r2SCAN+U+rVV10 gives monoclinic RbMnTiO₄ (rubidium manganese titanium oxide) [P2₁/m] an atomic volume of 13.7 Å3/atom. r2SCAN meta-GGA predicts that half-Heusler MnRuSb has an atomic volume of 18.7 Å3/atom. HSEsol predicts that monoclinic NaSbSe₂ [C2/c] has an atomic volume of 26.3 Å3/atom. DFT (PBE) gives hexagonal Ti₃TaSn₂B₄ (titanium tantalum tin boride) [P6̄m2] an atomic volume of 13.1 Å3/atom. r2SCAN meta-GGA gives Ca3FeIrO6 [R-3c] an atomic volume of 11.9 Å3/atom. r2SCAN+rVV10 gives monoclinic TlAl₂SbO₆ [C2/m] an atomic volume of 14.7 Å3/atom. r2SCAN+U predicts that Li5Co4O9 [P-3m1] has an atomic volume of 8.1 Å3/atom. DFT (PBE) gives orthorhombic K₃VS₄ (potassium vanadium sulfide) [Cmc2₁] an atomic volume of 29.2 Å3/atom. Experimentally, K3VS4 (Pnma) has a volume of 27.56 Å³/atom (diffraction). r2SCAN+U gives BiMn2O2(PO4) [Cmcm] an atomic volume of 13.4 Å3/atom. r2SCAN meta-GGA predicts that rhombohedral Hf₂Zr₃N₅ (hafnium zirconium nitride) [R3m] has an atomic volume of 11.9 Å3/atom. r2SCAN+U gives monoclinic Fe₂O₃ (iron oxide) [Cc] an atomic volume of 10.7 Å3/atom. Measurements on Fe2O3 (R-3c) find a volume of 10.06 Å³/atom (diffraction). r2SCAN meta-GGA gives rhombohedral U₂AsS [R3̄m] an atomic volume of 23.6 Å3/atom. DFT (PBE) gives beta-Ag₂Te [P2₁/c] an atomic volume of 23.5 Å3/atom. Experiment gives it a volume of 22.61 Å³/atom (diffraction). r2SCAN meta-GGA predicts that CsFeF4 [P-62m] has an atomic volume of 17.5 Å3/atom. DFT (PBE) predicts that trigonal NaCrTe₂ (sodium chromium telluride) [P3̄m1] has an atomic volume of 26.6 Å3/atom. DFT (PBE) gives YMn2Co2 [I4/mmm] an atomic volume of 15.2 Å3/atom.